Simulation summary

[vdW-DF-C09] AlTlLi2Se4 [#82] (remark: without LO-TO splitting): maximum zone-center phonon frequency (no LO-TO splitting) = 406 cm-1
[PBEsol] TiPt6Pd [P4/mmm], +2% biaxial strain in the (001) plane, other dimensions held (remark: without LO-TO splitting): maximum zone-center phonon frequency (no LO-TO splitting) = 182 cm-1
[PBEsol] InPd2Mn [#225], +0.75% biaxial strain in the (001) plane (remark: without LO-TO splitting): maximum zone-center phonon frequency (no LO-TO splitting) = 190 cm-1
[PBEsol] Ge2Sn5Si [#35], +3% biaxial strain in the (001) plane (remark: without LO-TO splitting): maximum zone-center phonon frequency (no LO-TO splitting) = 314 cm-1
[PBEsol] ScInAl2N4 [R-3m] (remark: without LO-TO splitting): maximum zone-center phonon frequency (no LO-TO splitting) = 721 cm-1
[SevenNet-0 (machine-learned potential)] Ga4PAs2Sb [#82], -2% uniaxial strain along [110] (remark: without LO-TO splitting): maximum zone-center phonon frequency (no LO-TO splitting) = 308 cm-1
[PET-OMat-S (machine-learned potential)] ZnCuLi3Hf [#160] (remark: without LO-TO splitting): maximum zone-center phonon frequency (no LO-TO splitting) = 620 cm-1
[r2SCAN] tetragonal NbKO3, -4.5% uniaxial strain along [001] (remark: doubtful: two programs disagree under PBEsol; without LO-TO splitting): maximum zone-center phonon frequency (no LO-TO splitting) = 533 cm-1; vs observed: unstrained NbKO3 (orthorhombic perovskite, Amm2): highest zone-centre phonon 600 cm⁻¹ (ceramic, 300 K, Raman)
[PBEsol] WS [#187] (remark: without LO-TO splitting): maximum zone-center phonon frequency (no LO-TO splitting) = 318 cm-1
[r2SCAN] PtSnSe4 [#74] (remark: without LO-TO splitting): maximum zone-center phonon frequency (no LO-TO splitting) = 230 cm-1
[PBEsol] CdMgTe2 [#160] (remark: without LO-TO splitting): maximum zone-center phonon frequency (no LO-TO splitting) = 251 cm-1
[r2SCAN] MgAgCsTe2 [#119], +1.5% uniaxial strain along [100] (remark: without LO-TO splitting): maximum zone-center phonon frequency (no LO-TO splitting) = 245 cm-1
[PET-OMAD-S (machine-learned potential)] In5Cd [#123] (remark: without LO-TO splitting): maximum zone-center phonon frequency (no LO-TO splitting) = 112 cm-1
[r2SCAN] TiLa2MgO6 [#12], +2.4% uniaxial strain along [001], other dimensions held (remark: without LO-TO splitting): maximum zone-center phonon frequency (no LO-TO splitting) = 701 cm-1; vs observed: unstrained TiLa2MgO6 (P21/c): highest zone-centre phonon 722.2 cm⁻¹ (powder, Raman)
[r2SCAN] AgNi4Sc [#216] (remark: without LO-TO splitting): maximum zone-center phonon frequency (no LO-TO splitting) = 353 cm-1
[r2SCAN] Li2BaTiO4 [I-42m], -0.75% uniaxial strain along [001] (remark: without LO-TO splitting): maximum zone-center phonon frequency (no LO-TO splitting) = 725 cm-1
[r2SCAN+D3(BJ)-ATM] LiRbBr2 [#71], at 4.5 GPa (remark: without LO-TO splitting): maximum zone-center phonon frequency (no LO-TO splitting) = 455 cm-1
[r2SCAN] MgZr4Sc [#65] (remark: without LO-TO splitting): maximum zone-center phonon frequency (no LO-TO splitting) = 257 cm-1
[r2SCAN] anatase TiO2 (remark: without LO-TO splitting): maximum zone-center phonon frequency (no LO-TO splitting) = 638 cm-1; vs observed: highest zone-centre phonon 639 cm⁻¹ (anatase, powder, Raman)
[LDA] SrTe [#194], at 3 GPa (remark: without LO-TO splitting): maximum zone-center phonon frequency (no LO-TO splitting) = 180 cm-1
[r2SCAN] GaSb [#166] (remark: without LO-TO splitting): maximum zone-center phonon frequency (no LO-TO splitting) = 247 cm-1; vs observed: GaSb (F-43m): highest zone-centre phonon 226 cm⁻¹ (by Raman scattering, on a bulk sample)
[PBEsol] CdLiPTe4 [#82], -2.4% uniaxial strain along [110], other dimensions held (remark: without LO-TO splitting): maximum zone-center phonon frequency (no LO-TO splitting) = 355 cm-1
[PBEsol] Mg2LaTaO6 [C2/m] (remark: without LO-TO splitting): maximum zone-center phonon frequency (no LO-TO splitting) = 795 cm-1
[PBEsol] SrVNO2 [Ima2] (remark: without LO-TO splitting): maximum zone-center phonon frequency (no LO-TO splitting) = 947 cm-1
[HSE06] TaHf2C3 [#164] (remark: without LO-TO splitting): maximum zone-center phonon frequency (no LO-TO splitting) = 675 cm-1
[MACE-MPA-0 (machine-learned potential)] AlRuZr [#63] (remark: without LO-TO splitting): maximum zone-center phonon frequency (no LO-TO splitting) = 331 cm-1
[GFN1-xTB (tight binding)] Al4NAs3 [Amm2], +1% biaxial strain in the (010) plane (remark: doubtful: it relaxed to a cell whose proportions differ from the given one's by over 8%; without LO-TO splitting): maximum zone-center phonon frequency (no LO-TO splitting) = 463 cm-1
[r2SCAN] CuLaCa [#63] (remark: without LO-TO splitting): maximum zone-center phonon frequency (no LO-TO splitting) = 158 cm-1
[PET-MAD-S 1.6 (machine-learned potential)] RaLi2GeSe4 [#121] (remark: without LO-TO splitting): maximum zone-center phonon frequency (no LO-TO splitting) = 271 cm-1
[HSE06] SnPbSr2O6 [#14], at 8 GPa (remark: without LO-TO splitting): maximum zone-center phonon frequency (no LO-TO splitting) = 752 cm-1
[PBEsol] Bi2AuGa [#160], at 3 GPa (remark: without LO-TO splitting): maximum zone-center phonon frequency (no LO-TO splitting) = 190 cm-1
[PBEsol] KCsSe [#129] (remark: without LO-TO splitting): maximum zone-center phonon frequency (no LO-TO splitting) = 147 cm-1